formula, symmetry, case, method, remark, result, expt.
rhombohedral MnScBiFeO6, R3, -, GGA-PBEsol, -, ΔE_f -1.9 eV atom⁻¹, -
orthorhombic HfFeIn5, Pmmm, "Va_Hf[0], 28-atom cell", r²SCAN, -, average outward relaxation of the first-neighbor shell around the defect -0.051 Å; largest atomic shift in the host crystal 0.056 Å, -
Y6AuSe5, C2/m, "(010) surface, 6.1 Å film", GGA-PBEsol, -, WF 3.0 eV, -
monoclinic Fe2Pd3Ni, C2/m, -, r²SCAN, -, longitudinal wave speed c_L in a polycrystal 5.205 km s⁻¹; polycrystalline transverse sound velocity 2.600 km s⁻¹; θ_D^el 364.7 K, -
trigonal Bi2Sb4Se3Te6, P3m1, "Va_Bi[0] (next to 3 Se and 3 Te), 45-atom cell", HSE06+D3(BJ), -, calculated E_gap (HOMO-LUMO) 0.000 eV, -
monoclinic InGaS2Se, Cm, "(0 1 0) surface, 5.7 Å film", DFT-LDA, doubtful: it includes the strain energy of another functional's geometry, surface formation energy 0.6 J/m², -
Pd2InAl, P4/mmm, -, PET-OMat-S (machine-learned potential), -, c44 46.77 GPa; isotropic Poisson ratio (VRH) 0.343; longitudinal wave speed c_L in a polycrystal 4.407 km s⁻¹; polycrystalline transverse sound velocity 2.156 km s⁻¹; θ_D^el 284.1 K, -
Co2AlSi2, P-3m1, "Ir substituting for Al, 1 in 6", GGA-PBEsol, -, electronic density of states near the Fermi level (within about 0.4 eV) 0.476 states/eV per atom, -
tetragonal Ti5MoCo4, P4/mmm, "Va_Ti[0] (site 2 of 3), 40-atom cell", DFT-LDA, -, electronic density of states near the Fermi level (within about 0.4 eV) 1.038 states/eV per atom, -
tetragonal La2FeAlO6, I4/m, -, r²SCAN, not the ground state, ΔE_f -3.2 eV atom⁻¹, -
cotunnite lead chloride, Pnma, -, evGW0@PBEsol, -, calculated band-gap energy 4.4 eV, "band gap = 4.86 eV (probably a direct gap, at an unstated temperature, from optical spectra, on microcrystals embedded in NaCl)"
monoclinic Sn3Ge4Se2Te5, Cm, -, PET-OMat-S (machine-learned potential), doubtful: the cell is unstable against strain in DFT, bulk modulus B_0 30 GPa, -